Simulation summary

As measured, Ti2Ga (P63/mmc) has a volume of 16.15 Å³/atom (diffraction). Within r²SCAN+SOC, Ti$_{2}$Ga intermetallic [Cmcm, orthorhombic] is found to have a V/N of 16 Å³ per atom.
Within DFT (PBEsol), Cd2Sn2NAs3 [C2] is found to have a V/N of 24 Å³ per atom.
the cesium bismuth sulfide CsBiS$_{2}$ [R3m, rhombohedral] was studied in PBEsol+D3(BJ), where its V/N equals 28 Å³ per atom.
CrFe$_{2}$Pd$_{2}$ intermetallic [I4/mmm, tetragonal] (at p = 1.5 GPa) was studied in DFT (PBEsol) (remark: doubtful), where its V/N equals 12 Å³ per atom.
Within PET-OMAD-S (machine-learned potential), the barium bismuth oxide BaBi$_{2}$O$_{6}$ [P$\bar{3}$1m, trigonal] is found to have a V/N of 17 Å³ per atom.
Experimentally, Co2FeGa (Fm-3m) has a volume of 11.80 Å³/atom (diffraction). Within hybrid DFT (HSE06), Co$_{2}$FeGa intermetallic [P4/mmm, tetragonal] is found to have a V/N of 12 Å³ per atom.
the lanthanum nickel aluminum germanide LaNiAl$_{4}$Ge$_{2}$ [R$\bar{3}$m, rhombohedral] (biaxial ε$_{∥}$ = +1%, (0001) plane) was studied in MACE-MPA-0 (machine-learned potential), where its V/N equals 20 Å³ per atom.
Within DFT (PBEsol), Mg$_{6}$Hf$_{2}$ZrIn$_{3}$ intermetallic [C2/m, monoclinic] (at p = 6 GPa) is found to have a V/N of 19 Å³ per atom.